According to SevenNet-l3i5 (machine-learned potential), BaPbHgO₂Br₂ (space group Cm, no. 8) has an incompressibility of 27 GPa.
Experimentally, CuInS2 (I-42d) has a volume of 21.04 Å³/atom (diffraction). At the PET-OMat-S (machine-learned potential) level, CuInS₂ (copper indium sulfide) (space group R3m, no. 160) shows a V/N of 21.7 A^3/atom.